Simulation summary

With rev-vdW-DF2, we obtain for Cd3 Se3 Sn1 Te1 [P4mm] a cell volume per atom of 25.5 Å^3/atom. Calculations on NbAl [Cmmm] with revTPSS yield a cell volume per atom of 16.5 Å^3/atom. Calculations on Ba2 O6 Ti1 Zr1 [P4/mmm] (ε_[001] = +1%, uniaxial) with PBEsol yield a cell volume per atom of 13.7 Å^3/atom. With PBE+U, we obtain for Li3 Nb1 Ni2 O6 [C2/m] a cell volume per atom of 9.3 Å^3/atom. Calculations on ordered Mg0.5Zn0.5O [P-4m2] with r2SCAN+rVV10 yield a cell volume per atom of 11.7 Å^3/atom. Calculations on lead sesquioxide (Pb2O3) [P21/c] with PBEsol yield a cell volume per atom of 15.4 Å^3/atom. Experimentally, Pb2O3 (P21/c) has a volume of 15.28 Å³/atom (diffraction). With LDA, we obtain for PZT 50/50 (Pb2ZrTiO6) [R3m] a cell volume per atom of 13.0 Å^3/atom. With r2SCAN, we obtain for Ag2 Al1 Li1 [Fm-3m] a cell volume per atom of 15.4 Å^3/atom. Measurements on it find a volume of 15.74 Å³/atom (diffraction). With PBEsol, we obtain for Chevrel-phase LiMo6Se8 (ε_[1-100] = +2%, uniaxial) a cell volume per atom of 19.8 Å^3/atom. Calculations on ordered Ge0.9Si0.1 [R3m] ((0001) biaxial strain, ε = +2.4%) with PET-OMAD-S (machine-learned potential) yield a cell volume per atom of 23.3 Å^3/atom. Calculations on C1 N3 V4 [P3m1] with r2SCAN yield a cell volume per atom of 10.8 Å^3/atom. Calculations on As1 Ga4 P2 Sb1 [Pmm2] ((100) biaxial strain, ε = -1%) with SevenNet-0+D3(BJ) (machine-learned potential) yield a cell volume per atom of 22.2 Å^3/atom.